LiO8 [F222] was studied in vdW-DF-cx, where its density of states N(E) averaged over approximately EF ± 0.2 eV equals 0.284 states/eV per atom.
Within r2SCAN meta-GGA, CdNaPTe4 [I-4] is found to have a hole conductivity effective mass (directional harmonic mean) of 1.018 m₀.
Within DFT (PBEsol), AcLi2BSe4 [I-42m] is found to have a heat of formation of -1.16 eV/atom.
Within AM05, NiMoTi [Fmmm] (remark: doubtful: it includes the strain energy of another functional's geometry) is found to have a heat of formation of -0.18 eV/atom.
Within PET-OMat-S (machine-learned potential), SrMgAgSn2 [I-4m2] is found to have an atomic volume of 27.1 Å³/atom.
Within DFT (PBEsol), BeNa2GeSe3S [P1] (-0.75% isotropic strain within the (001) plane) is found to have a low-frequency dielectric constant of 10.5.
Within DFT-LDA, V2CP2 [C2/m] is found to have a calculated E_gap of 0.00 eV.
zinc telluride (ZnTe) [P4_2/mnm] was studied in DFT (PBEsol), where its atomic volume equals 29.4 Å³/atom. Measurements on ZnTe (F-43m) find a volume of 28.22 Å³/atom (diffraction).
InCu2Co [P4/mmm] was studied in MACE-MPA-0 (machine-learned potential), where its G_VRH equals 46.55 GPa, its Young's modulus E in the Hill approximation equals 123.6 GPa, its stiffness matrix element C11 equals 144.7 GPa, its stiffness matrix element C12 equals 118.9 GPa, its stiffness matrix element C13 equals 93.19 GPa and its stiffness matrix element C33 equals 177.9 GPa.
Within DFT (PBEsol), V6B3C [Amm2] (constrained to the Mo6B3C lattice) (remark: without LO-TO splitting) is found to have an ω_max(Γ) of 605 cm-1.
Al2Ga4ZnMgCa2 [C222] was studied in DFT-LDA, where its heat of formation equals -0.39 eV/atom.
ordered Sn1.25Si0.75Pb [P3m1] (constrained to the Sn5Ge4Si3 lattice) was studied in DFT (PBEsol), where its density of states N(E) averaged over approximately EF ± 0.4 eV equals 0.206 states/eV per atom.